Computed values

monoclinic Bi4SOSe2Cl4 in Cm by HSE06+D3(BJ) => volume 25.7 Å³ per atom
Al$_{2}$Bi$_{2}$In$_{3}$ in #12 by DFT-PBEsol => volume 25.5 Å³ per atom
CGa$_{2}$Ru$_{2}$Y in #123 by hybrid DFT (HSE06) => volume 15.1 Å³ per atom
In$_{2}$S$_{3}$ in #12 by DFT (r2SCAN) => volume 23.2 Å³ per atom; vs experiment: In2S3 (R-3c): volume = 21.83 Å³/atom (diffraction)
Ta$_{3}$W$_{2}$ in #166 by DFT (r2SCAN) => volume 17.1 Å³ per atom
FePd$_{3}$ in #166 by hybrid DFT (HSE06) => volume 14.5 Å³ per atom
CsH$_{2}$I in #59, +0.8% (001) biaxial strain by mBEEF => volume 33.8 Å³ per atom
SnZnSe2 in R3m, at 4 GPa by rVV10 => volume 25.6 Å³ per atom
AlSeZr in #129 by PET-OMat-S (machine-learned potential) => volume 20.0 Å³ per atom
Ag$_{2}$GeS$_{3}$ in #36 by DFT (r2SCAN) => volume 22.4 Å³ per atom; vs experiment: volume = 22.06 Å³/atom (diffraction)
zinc-blende CdTe in #216, -2% (111) biaxial strain by vdW-DF2 => volume 38.4 Å³ per atom; vs experiment: unstrained CdTe (F-43m): volume = 34.01 Å³/atom (diffraction)
FrLuTe$_{2}$ in #194 by DFT-PBEsol => volume 37.3 Å³ per atom